Al2Ga2AsSb3 (R3m) (-0.75% uniaxial strain along [0001]) was studied in r2SCAN meta-GGA, where its lattice constant a equals 4.272 Å, its c equals 41.55 Å, its density equals 4.806 g/cm³, its ⟨dNN⟩ equals 2.579 Å, its minimum first-shell distance around Al equals 2.563 Å and its first-shell Al bond distance (max.) equals 2.663 Å.

Measurements on NbOCl3 (P42/mnm) find a = 10.87, c = 3.96 Å (tetragonal) and a density of 3.05 g/cm³. niobium oxytrichloride (P4_2/mnm) was studied in r2SCAN+D3(BJ), where its lattice constant a equals 10.92 Å, its c equals 3.792 Å, its density equals 3.161 g/cm³, its ⟨dNN⟩ equals 2.186 Å, its minimum first-shell distance around O equals 1.910 Å and its first-shell O bond distance (max.) equals 1.910 Å.

Measurements on unstrained Ga2O3 (α, corundum, R-3c) find a density of 6.4666 g/cm³. gallium oxide (Pbcn) (+2.4% biaxial strain in the (001) plane) was studied in DFT (PBEsol), where its lattice constant a equals 7.543 Å, its lattice constant b equals 5.138 Å, its c equals 5.031 Å, its density equals 6.385 g/cm³, its ⟨dNN⟩ equals 1.954 Å and its minimum first-shell distance around Ga equals 1.933 Å.

Al4Ni2CoIr (Pmmm) was studied in DFT (PBEsol), where its lattice constant a equals 2.897 Å, its lattice constant b equals 5.774 Å, its c equals 5.775 Å, its density equals 8.188 g/cm³ and its ⟨dNN⟩ equals 2.480 Å.

InGaSb2 (P3m1) was studied in DFT (PBEsol), where its lattice constant a equals 4.444 Å, its c equals 7.337 Å, its density equals 5.665 g/cm³, its ⟨dNN⟩ equals 2.694 Å, its minimum first-shell distance around In equals 2.768 Å and its first-shell In bond distance (max.) equals 2.813 Å.

Measurements on unstrained In5IrLa (P4/mmm) find a = 4.69 Å (single crystal, single-crystal X-ray diffraction). In5IrLa (P4/mmm) (+0.8% biaxial strain in the (001) plane) was studied in DFT (PBEsol), where its lattice constant a equals 4.717 Å, its c equals 7.483 Å, its density equals 9.027 g/cm³, its ⟨dNN⟩ equals 2.918 Å, its minimum first-shell distance around La equals 3.285 Å and its first-shell La bond distance (max.) equals 3.336 Å.

InPdLaO4 (I4mm) was studied in DFT (PBE), where its lattice constant a equals 3.990 Å, its c equals 12.16 Å, its density equals 7.274 g/cm³ and its ⟨dNN⟩ equals 2.170 Å.

Cu4CoIrMoW (Amm2) (-0.5% biaxial strain in the (001) plane) was studied in r2SCAN meta-GGA, where its lattice constant a equals 4.245 Å, its lattice constant b equals 5.186 Å, its c equals 9.359 Å, its density equals 12.66 g/cm³, its ⟨dNN⟩ equals 2.478 Å and its minimum first-shell distance around Mo equals 2.469 Å.

Within r2SCAN meta-GGA, SnGe (Imm2) is found to have a lattice constant a of 4.324 Å, a lattice constant b of 4.334 Å, a c of 18.46 Å, a density of 5.509 g/cm³ and a ⟨dNN⟩ of 2.616 Å.

Experiment gives unstrained AuScGe (P63mc) a = 4.308 Å (Guinier powder X-ray diffraction). AuScGe (P6_3mc) (+2% biaxial strain in the (11-20) plane) was studied in r2SCAN meta-GGA, where its lattice constant a equals 4.371 Å, its c equals 7.054 Å, its density equals 9.126 g/cm³, its ⟨dNN⟩ equals 2.685 Å, its minimum first-shell distance around Ge equals 2.605 Å and its first-shell Ge bond distance (max.) equals 3.368 Å.

Y2Se2Te (I-4m2) (at 4 GPa) was studied in DFT (PBEsol), where its lattice constant a equals 4.198 Å, its c equals 17.37 Å, its density equals 5.028 g/cm³, its ⟨dNN⟩ equals 2.726 Å, its minimum first-shell distance around Se equals 2.639 Å and its first-shell Se bond distance (max.) equals 2.742 Å.

In experiments on unstrained CuGaO2 (R-3m), the density is 6.034 g/cm³ (X-ray). 2H-copper gallium oxide (+3% biaxial strain in the (0001) plane) was studied in DFT (PBEsol), where its lattice constant a equals 3.060 Å, its c equals 11.26 Å, its density equals 6.014 g/cm³, its ⟨dNN⟩ equals 1.882 Å, its minimum first-shell distance around O equals 1.836 Å and its first-shell O bond distance (max.) equals 2.020 Å.

Mg3H4O5 (P-3m1) (+0.8% uniaxial strain along [1-100]) was studied in PBE+D3(BJ), where its lattice constant a equals 3.107 Å, its c equals 11.87 Å, its density equals 2.640 g/cm³, its ⟨dNN⟩ equals 1.344 Å, its minimum first-shell distance around O equals 0.969 Å and its first-shell O bond distance (max.) equals 2.175 Å.

Measurements on ZrAl3 (I4/mmm) find a = 3.999, c = 17.283 Å and a density of 4.1 g/cm³ (tetragonal). D023 ZrAl3 (I4/mmm) was studied in r2SCAN meta-GGA, where its lattice constant a equals 3.997 Å, its c equals 17.22 Å, its density equals 4.155 g/cm³, its ⟨dNN⟩ equals 2.828 Å, its minimum first-shell distance around Al equals 2.827 Å and its first-shell Al bond distance (max.) equals 3.017 Å.

Within DFT (PBE), Cr2CdBi (Fmmm) is found to have a lattice constant a of 8.040 Å, a lattice constant b of 8.541 Å and a c of 9.562 Å.

MoTa5N6 (P-6m2) was studied in r2SCAN meta-GGA, where its lattice constant a equals 2.936 Å, its c equals 17.22 Å, its density equals 14.01 g/cm³, its ⟨dNN⟩ equals 2.218 Å, its minimum first-shell distance around Mo equals 2.204 Å and its first-shell Mo bond distance (max.) equals 2.204 Å.

Sm2HfMn16 (R3m) was studied in DFT (PBE), where its lattice constant a equals 8.812 Å and its c equals 11.85 Å.

Within r2SCAN meta-GGA, Zn2Hg3BeS6 (Cm) is found to have a lattice constant a of 20.71 Å, a lattice constant b of 3.913 Å, a c of 6.806 Å, a density of 5.947 g/cm³, a ⟨dNN⟩ of 2.315 Å and a conventional unit cell angle β of 109.0 degrees.

HfSeTe (C2/m) (-1% uniaxial strain along [010]) was studied in PBE+D3(BJ), where its lattice constant a equals 14.29 Å, its lattice constant b equals 3.768 Å, its c equals 6.600 Å, its density equals 8.010 g/cm³, its ⟨dNN⟩ equals 2.729 Å and its minimum first-shell distance around Te equals 2.882 Å.

Within r2SCAN meta-GGA, MoRu9 (P-6m2) is found to have a lattice constant a of 2.715 Å, a c of 21.46 Å, a density of 12.19 g/cm³ and a ⟨dNN⟩ of 2.647 Å.

VWO4 (Cmmm) was studied in DFT (PBE), where its lattice constant a equals 6.644 Å, its lattice constant b equals 6.854 Å, its c equals 2.862 Å, its density equals 7.613 g/cm³, its ⟨dNN⟩ equals 1.967 Å and its minimum first-shell distance around O equals 1.942 Å.

Within DFT (PBE), Co10B4CTe (I422) (-1% biaxial strain in the (001) plane) is found to have a lattice constant a of 5.310 Å, a c of 10.54 Å, a density of 8.627 g/cm³, a ⟨dNN⟩ of 2.035 Å, a minimum first-shell distance around C of 2.085 Å and a first-shell C bond distance (max.) of 2.085 Å.

Within DFT (PBE), LuYLa2O6 (P3m1) is found to have a lattice constant a of 3.794 Å, a c of 11.94 Å, a density of 7.115 g/cm³, a ⟨dNN⟩ of 2.337 Å and a first-shell Lu bond distance (max.) of 2.242 Å.

Mg2ZnO3 (C2/m) was studied in DFT (PBE), where its lattice constant a equals 13.18 Å, its lattice constant b equals 3.031 Å, its c equals 6.048 Å, its density equals 4.579 g/cm³, its ⟨dNN⟩ equals 2.125 Å and its conventional unit cell angle β equals 103.3 degrees.

In the lab, Cu3AsSe4 (I-42m) shows a = 5.57, c = 10.957 Å (298 K) and a density of 5.61 g/cm³. Within DFT (PBE), Cu3AsSe4 (I-42m) is found to have a lattice constant a of 5.638 Å, a c of 11.19 Å, a density of 5.427 g/cm³ and a ⟨dNN⟩ of 2.421 Å.

Within DFT (PBE), Ti7ZrN4 (Amm2) (-2% uniaxial strain along [001]) is found to have a lattice constant a of 6.173 Å, a lattice constant b of 7.038 Å, a c of 7.037 Å, a density of 5.240 g/cm³, a ⟨dNN⟩ of 2.067 Å and a minimum first-shell distance around Ti of 2.008 Å.

Within DFT (PBEsol), K2BaS2 (P-3m1) (-0.5% uniaxial strain along [11-20]) is found to have a lattice constant a of 4.804 Å, a c of 7.937 Å, a density of 2.937 g/cm³, a ⟨dNN⟩ of 3.071 Å, a minimum first-shell distance around S of 3.027 Å and a first-shell S bond distance (max.) of 3.317 Å.

Bi2Zn3 (Pn-3m) (at 1.5 GPa) was studied in r2SCAN meta-GGA, where its lattice constant a equals 6.419 Å, its density equals 7.710 g/cm³ and its ⟨dNN⟩ equals 2.780 Å.

In experiments on unstrained RuNb (P4/mmm), a = 3.053, c = 3.408 Å (diffraction). Within DFT (PBEsol), tetragonal RuNb (-1.2% uniaxial strain along [110]) is found to have a lattice constant a of 3.019 Å, a c of 3.380 Å, a density of 10.46 g/cm³, a ⟨dNN⟩ of 2.707 Å, a minimum first-shell distance around Ru of 2.707 Å and a first-shell Ru bond distance (max.) of 3.380 Å.

Within DFT (PBE), AlInCdO4 (Imma) is found to have a lattice constant a of 6.095 Å, a lattice constant b of 6.434 Å, a c of 8.977 Å, a density of 6.005 g/cm³, a ⟨dNN⟩ of 2.026 Å and a minimum first-shell distance around O of 1.938 Å.

Within DFT (PBEsol), CoAgCu2Al6 (P3m1) (+0.8% uniaxial strain along [0001]) is found to have a lattice constant a of 4.132 Å, a c of 10.10 Å, a density of 5.069 g/cm³, a ⟨dNN⟩ of 2.433 Å, a minimum first-shell distance around Cu of 2.435 Å and a first-shell Cu bond distance (max.) of 2.875 Å.

CdMg2O3 (Immm) (+1.5% biaxial strain in the (001) plane) was studied in DFT (PBEsol), where its lattice constant a equals 3.132 Å, its lattice constant b equals 4.514 Å, its c equals 9.291 Å, its density equals 5.285 g/cm³, its ⟨dNN⟩ equals 2.129 Å and its minimum first-shell distance around Cd equals 2.257 Å.